Calculated properties

PBEsol+U+SOC predicts that rhombohedral LiCrSe$_2$(11$\bar{2}$0) surface in No. 166 (slab thickness = 14.6 Å) has a largest local magnetic moment (spin contribution) of 3.526 Bohr magnetons and a maximum magnitude of the site-projected orbital moment of 0.020 Bohr magnetons. DD-r²SCANH predicts that a neutral native Hg interstitial (Hg$_{i}$) in orthorhombic CdHg$_4$Zn$_3$Te$_8$ in No. 35 (32-atom supercell) has a largest local magnetic moment (spin contribution) of 0.000 Bohr magnetons. r²SCAN+D3(BJ)-ATM gives Re replacing Sr (Re$_{Sr}$) in tetragonal distrontium stannate (Sr$_2$SnO$_4$) in No. 138 (1-in-8 replacement) (remark: doubtful: differences from other cells or methods may come from unequal k-meshes, smearings or other settings) a largest local magnetic moment (spin contribution) of 1.648 Bohr magnetons. HISS predicts that orthorhombic VCl$_2$I in No. 38 has a largest local magnetic moment (spin contribution) of 1.872 Bohr magnetons. DFT-r2SCAN predicts that a neutral N vacancy (4-fold site) in Li4Sr3Ge2N6 in C2/m (45-atom cell) (remark: doubtful: the result may have an error that comes from the set-up or the analysis) has a largest local magnetic moment (spin contribution) of 0.062 Bohr magnetons. DFT-r2SCAN predicts that the (001) surface of EuH2 in Pnma (10.4 Å film) has a largest local magnetic moment (spin contribution) of 6.557 Bohr magnetons. DFT (LDA) predicts that cubic K$_2$MnI$_6$ in No. 225 has a largest local magnetic moment (spin contribution) of 3.359 Bohr magnetons. DFT (LDA) gives H4MnAs3NS6 in R3 a largest local magnetic moment (spin contribution) of 4.616 Bohr magnetons. HISS predicts that tetragonal Ca$_2$FeO$_3$Br in No. 129 (remark: not the ground state) has a largest local magnetic moment (spin contribution) of 4.090 Bohr magnetons. DFT-r2SCAN gives Rh substituting for W in tetragonal WO3 in P4/ncc (25% Rh) a largest local magnetic moment (spin contribution) of 0.990 Bohr magnetons. r²SCAN+rVV10 predicts that rhombohedral KCrSeTe in No. 160 has a largest local magnetic moment (spin contribution) of 3.216 Bohr magnetons. DFT-PBEsol gives N substituting for O (site 7 of 7) in CaMnP2O7 in P-1 (1 in 28) (remark: doubtful) a largest local magnetic moment (spin contribution) of 4.336 Bohr magnetons. DFT-HSE06 predicts that the (100) surface plane of tetragonal triiron aluminide (Fe$_3$Al) in No. 139 (slab thickness = 4.0 Å) has a largest local magnetic moment (spin contribution) of 3.118 Bohr magnetons. DFT-PBEsol gives Sb replacing Te (Sb$_{Te}$) (site 2 of 2) in rhombohedral BaSrTe$_2$ in No. 160 (1-in-14 replacement) (remark: doubtful: two programs disagree under PBEsol) a largest local magnetic moment (spin contribution) of 0.451 Bohr magnetons. LDA+U predicts that the (0001) surface of MgMn2F6 in R-3 (10.1 Å film) has a largest local magnetic moment (spin contribution) of 4.558 Bohr magnetons. DFT-r2SCAN gives a neutral Zn-site vacancy (V$_{Zn}$) (site 1 of 2) in tetragonal MgZnO$_2$ in No. 113 (32-atom supercell) a largest local magnetic moment (spin contribution) of 0.459 Bohr magnetons. DFT-r2SCAN gives trigonal RuTlTeO$_6$(11$\bar{2}$0) surface in No. 149 (slab thickness = 10.5 Å) a largest local magnetic moment (spin contribution) of 0.575 Bohr magnetons. MS-B86bl predicts that Na3SmBr6 in R-3 has a largest local magnetic moment (spin contribution) of 5.077 Bohr magnetons. DFT-HSE06 gives the (010) surface of SrCuMnTe3 in P21/m (6.2 Å film) a largest local magnetic moment (spin contribution) of 4.490 Bohr magnetons. HSE12 gives Hf3VS8 in P2/m a largest local magnetic moment (spin contribution) of 1.104 Bohr magnetons. DFT (LDA) gives tetragonal NaMnBi in No. 129 a largest local magnetic moment (spin contribution) of 3.506 Bohr magnetons. When it is measured, the ordered moment is 4.5 μB (for Mn, give or take 0.1, at 16 K, by neutron diffraction). DFT-HSE06 gives trirutile-type nickel tantalate(001) surface (slab thickness = 18.0 Å) a largest local magnetic moment (spin contribution) of 1.759 Bohr magnetons. r²SCAN+D3(BJ)-ATM gives the (001) surface of VNbO4 in I41/a (5.1 Å film) a largest local magnetic moment (spin contribution) of 1.512 Bohr magnetons. DFT-r2SCAN predicts that cubic Cs$_2$InCrCl$_6$ in No. 225 (remark: not the ground state) has a largest local magnetic moment (spin contribution) of 2.882 Bohr magnetons. DFT-HSE06 gives the (100) surface of GdVO3 in Pnma (5.6 Å film) (remark: not the ground state) a largest local magnetic moment (spin contribution) of 6.946 Bohr magnetons. DFT-HSE06 gives triclinic FeSb$_2$Se$_4$ in No. 2 (remark: not the ground state) a largest local magnetic moment (spin contribution) of 3.508 Bohr magnetons. AM05 predicts that cubic HfCrRuAl(110) surface in No. 216 (slab thickness = 11.0 Å) has a largest local magnetic moment (spin contribution) of 3.092 Bohr magnetons. HISS gives GdSnO in P4/nmm a largest local magnetic moment (spin contribution) of 6.934 Bohr magnetons. DFT-HSE06 predicts that rhombohedral SrNi$_4$O$_8$ in No. 166 has a largest local magnetic moment (spin contribution) of 1.675 Bohr magnetons. DFT-r2SCAN predicts that hexagonal CsVI$_3$ in No. 194 (remark: not the ground state) has a largest local magnetic moment (spin contribution) of 2.796 Bohr magnetons. Experimentally, it has an ordered moment of 1.6 μB (CsNiCl3 type, for V, extrapolated to 0 K). DFT-PBEsol predicts that orthorhombic NiTeO$_4$(110) surface in No. 74 (slab thickness = 8.5 Å) (remark: not the ground state; doubtful: the cell isn't fully relaxed) has a largest local magnetic moment (spin contribution) of 0.716 Bohr magnetons. r²SCAN+rVV10 gives the (001) surface of NaFeGe2O6 in C2/c (5.3 Å film) (remark: not the ground state) a largest local magnetic moment (spin contribution) of 3.865 Bohr magnetons.